ScHfCu2 intermetallic [P4/mmm, No. 123] | GGA-PBEsol | V/N 16.5 Å³/atom
In2AlP2Sb [Imm2] | GGA-PBE | V/N 27.5 Å³/atom
CaMgSi (calcium magnesium silicide) [Pnma, No. 62] | PET-OMat-S (machine-learned potential) | V/N 22.9 Å³/atom [experiment: volume = 22.93 Å³/atom (296 K, diffraction)]
Rb2AgInBrCl5 [I4mm, No. 107] | PET-MAD-S 1.6 (machine-learned potential) | V/N 29.0 Å³/atom
L10 NiCu | GGA-PBEsol | V/N 10.8 Å³/atom
aluminum indium gallium arsenide AlIn2Ga3As6 [P31m, No. 157] | LDA | V/N 24.2 Å³/atom
Cd3SSeTe [Cm, No. 8] | SevenNet-l3i5 (machine-learned potential) | V/N 30.5 Å³/atom
TiVGe4 [F222] | MACE-MPA-0 (machine-learned potential) | V/N 15.4 Å³/atom
Li4MgHg3 intermetallic [Im-3m, No. 229] | MACE-MPA-0 (machine-learned potential) | V/N 18.3 Å³/atom
Mg2SiGeO6 [R3, No. 146] | LDA | V/N 9.1 Å³/atom
tungsten molybdenum silicide WMoSi4 [Cmmm, No. 65] | r²SCAN | V/N 13.4 Å³/atom
Hf2Ni8AsP3 [Amm2, No. 38] | r²SCAN | V/N 12.2 Å³/atom
MgZn4S4Se [R3m] | GGA-PBE | V/N 21.4 Å³/atom
Cd2SSe [R3m, No. 160] | MACE-MPA-0 (machine-learned potential) | V/N 28.2 Å³/atom
CoAl3 intermetallic [Pm-3m, No. 221] | PET-OMat-S (machine-learned potential) | V/N 13.6 Å³/atom
InGaSeTe [R3m, No. 160] | PBE+D3(BJ) | V/N 29.6 Å³/atom
indium gallium oxide In3GaO6 [R3, No. 146] | GGA-PBEsol | V/N 11.9 Å³/atom
LiZnPTe2Se2 [C2, No. 5] | rev-vdW-DF2 | V/N 28.1 Å³/atom
Si10C8SnGe [P1] | GFN1-xTB (tight binding) | V/N 13.4 Å³/atom
Ti2HfCN2 [Imm2, No. 44] | SevenNet-0 (machine-learned potential) | V/N 10.6 Å³/atom
potassium lithium tantalum oxide KLiTa2O6 [R3, No. 146] | SevenNet-0 (machine-learned potential) | V/N 12.8 Å³/atom
tin silicide SnSi3 [P3m1, No. 156] | CHGNet 0.3.0 (machine-learned potential) | V/N 23.8 Å³/atom
P2Te3 [Pnma] | GGA-PBE | V/N 28.3 Å³/atom
baddeleyite-type NbNO | PET-OMat-S (machine-learned potential) | V/N 11.1 Å³/atom [experiment: volume = 10.65 Å³/atom (diffraction)]
scheelite-type AgO4I | LDA | V/N 12.6 Å³/atom [experiment: volume = 14.51 Å³/atom (diffraction)]
BiSbSe2Te [R3m, No. 160] | r2SCAN+rVV10 | V/N 29.9 Å³/atom
magnesium zinc telluride MgZnTe2 [R3m, No. 160] | GGA-PBEsol | V/N 30.6 Å³/atom
Cd3ZnTe4 [P-43m] | LDA | V/N 31.1 Å³/atom
tin germanide SnGe3 [P3m1, No. 156] | GGA-PBE | V/N 26.9 Å³/atom
WGe2 (tungsten digermanide) [I4/mmm, No. 139] | GGA-PBE | V/N 15.4 Å³/atom
magnesium mercury selenide MgHgSe2 [R3m, No. 160] | SevenNet-0 (machine-learned potential) | V/N 28.9 Å³/atom
gallium aluminum arsenide Ga2AlAs3 [Cm, No. 8] | GGA-PBEsol | V/N 23.0 Å³/atom